We ran revPBE+D3 on TmFeO3 (Pnma) and found that its formation energy is -2.44 eV per atom.
We ran HSEsol on CdI2-type manganese(II) iodide and found that its formation energy is -0.94 eV per atom. Experiment gives it a formation enthalpy of -59.3 kcal/mol (298 K).
We ran BEEF-vdW on griceite (lithium fluoride) and found that its formation energy is -3.07 eV per atom. In experiments on it, the formation enthalpy is -147.45 kcal/mol, or -3.197 eV/atom (single crystal, 298.15 K).
When D019 yttrium trialuminide is calculated with r2SCAN, the formation energy is -0.47 eV per atom. Experimentally, YAl3 (P63/mmc) has a formation enthalpy of -0.4809 eV/atom (Calvet calorimetry).
When post-perovskite CaPtO₃ is calculated with HSE06+D3, the formation energy is -1.69 eV per atom.
We ran vdW-DF3-opt2 on chromium(III) sulfate (R3̄) and found that its formation energy is -1.59 eV per atom. Measurements on it find a formation enthalpy of -2949.7 kJ/mol (298 K).
When rutile MnF2 (P42/mnm) is calculated with r2SCAN+D4, the formation energy is -2.92 eV per atom. In experiments on it, the formation enthalpy is -803 kJ/mol, or -2.77 eV/atom (298 K).
We ran LDA on orthorhombic YF3 (Pnma) and found that its formation energy is -4.44 eV per atom. Experimentally, it has a formation enthalpy of -1718.4 kJ/mol (298 K).
We ran r2SCAN, corrected for spin-orbit coupling on YNiSb (F-43m) and found that its formation energy is -0.99 eV per atom.
We ran HSE06 on thorium sesquisulfide (Pnma) and found that its formation energy is -2.17 eV per atom. Experiment gives Th2S3 (Pnma) a formation enthalpy of -258.6 kcal/mol, or -2.243 eV/atom (298 K, solution calorimetry).
When silver tungstate (Pnn2) is calculated with vdW-DF3-opt2, the formation energy is -1.36 eV per atom. Experiment gives Ag2WO4 (phase not stated) a formation enthalpy of -1.37 eV/atom (298 K).
We ran LAK on cobalt phosphorus trisulfide (C2/m) and found that its formation energy is -0.42 eV per atom.
We ran MS2 on CeRhIn5 (P4/mmm) and found that its formation energy is -0.48 eV per atom.
We ran HSE06+D3 on chalcopyrite copper indium sulfide and found that its formation energy is -0.62 eV per atom. In experiments on CuInS2 (I-42d), the formation enthalpy is -221.7 kJ/mol, or -0.5744 eV/atom.
When AlVTe2O8 (P21/c) is calculated with r2SCAN+D4, the formation energy is -2.01 eV per atom.
We ran PBE on sphalerite-type copper(I) fluoride and found that its formation energy is -0.78 eV per atom.
When KY(TeO₃)₂ (Pnma) is calculated with revPBE, the formation energy is -1.77 eV per atom.
We ran revPBE on alpha-lithium iridate and found that its formation energy is -1.27 eV per atom.
When BaSn₅ (P6/mmm) is calculated with RPBE, the formation energy is -0.27 eV per atom.
When LuCo₃B₂ (P6/mmm) is calculated with BLYP, the formation energy is -0.46 eV per atom.
We ran HSE06 on Na₂In₂SiS₆ (Cc) and found that its formation energy is -0.97 eV per atom.
When Sr2ZnSn2OS6 (P-421m) is calculated with r2SCAN, the formation energy is -1.42 eV per atom.
When Cu2CoSnS4 (I-42m) is calculated with revPBE, the formation energy is -0.28 eV per atom.
When bismuth silicon oxide (I23) is calculated with LAK, the formation energy is -1.48 eV per atom.
We ran BEEF-vdW on tetragonal dimanganese antimonide (P4/nmm) and found that its formation energy is -0.01 eV per atom. Experiment gives it a formation enthalpy of -27 kJ/mol (give or take 0.015, at 298 K, by direct synthesis calorimetry).
We ran HSE06+D3 on Sr4V2O4(Se2O5)(SeO3)4 (Fdd2) and found that its formation energy is -1.85 eV per atom.
We ran PBEsol on Cr₂₃C₆ (Fm3̄m) and found that its formation energy is -0.14 eV per atom. In experiments on it, the formation enthalpy is -328.4 kJ/mol (cubic, 298 K).
We ran BEEF-vdW on V2AlC MAX phase (P63/mmc) and found that its formation energy is -0.50 eV per atom. When it is measured, the formation enthalpy is -0.488 eV per atom (give or take 0.037, at 298 K, from a reaction's equilibrium temperature).
We ran PBEsol on rocksalt magnesium oxide and found that its formation energy is -2.77 eV per atom. As measured, it has a formation enthalpy of -601.7 kJ/mol (periclase, 298 K, coarse crystals).
We ran BLYP on rocksalt hafnium carbide (Fm3̄m) and found that its formation energy is -0.90 eV per atom. Measurements on it find a formation enthalpy of -225.9 kJ/mol (cubic, 298 K).
We ran r2SCAN+rVV10, corrected for spin-orbit coupling on monoclinic silver telluride and found that its formation energy is -0.07 eV per atom. Experiment gives it a formation enthalpy of -37.2 kJ/mol (298 K).
We ran optB88-vdW on NaCl-type calcium telluride and found that its formation energy is -1.77 eV per atom. When CaTe (Fm-3m) is measured, the formation enthalpy is -263.6 kJ/mol, or -1.366 eV/atom (B1, 298.15 K).